Computed values

Compound, Space group, System, Theory, Remark, Result, measured
YIn3AlN5, R3m, -, HSE06, -, calculated smallest direct gap 1.333 eV; hole mass (harmonic mean over directions) 0.528 m_e, -
CrCo, Pnma, at 10 GPa, optB86b-vdW, -, calculated band gap 0.0 eV, -
Ti6PdPt, Pm-3, -, PBEsol, -, density of states within about 0.2 eV of the Fermi level 1.274 states/eV per atom, -
Cd2ZnWO6, P21/c, -, r²SCAN, -, volume 12 Å³/atom, -
hexagonal Hf2V3N5, "P-6m2, no. 187", -, PBEsol, -, density 9.939 g/cm³; mean distance to the nearest neighbour 2.111 Å; lattice constant a 2.863 Å; lattice constant c 13.65 Å; mean distance from the Hf site to its 6 nearest neighbours 2.238 Å, -
Nb6NiBi2, P-62m, -, r2SCAN+rVV10, -, volume 19 Å³/atom, -
rhombohedral Ba2LaRuO6, "R-3, no. 148", -, PBEsol, -, volume 15 Å³/atom, Ba2LaRuO6 (P-1): volume 15.59 Å³/atom (diffraction)
Ir2RhTe8, P-1, -, r²SCAN, -, density of states within about 0.4 eV of the Fermi level 0.319 states/eV per atom, -
CdMgZn3O5, P1, +1.2% uniaxial strain along [010], r²SCAN, -, "energy relative to the unstrained cell 0.574 meV/atom; uniaxial stress, positive in tension 1.257 GPa", -
monoclinic BaCaMn4P4, "Pm, no. 6", -, PET-OMat-S (machine-learned potential), -, lowest optical phonon at the zone centre (negative if imaginary) 80.80 cm⁻¹, -
NiWO4, P2/c, +4.5% uniaxial strain along [010], PBEsol, -, mean electron mass 0.93 m_e, -
orthorhombic Ti3Ru5Al4, "Pmm2, no. 25", -, BEEF-vdW, doubtful: it includes the strain energy of another functional's geometry, energy of formation -0.6 eV/atom, -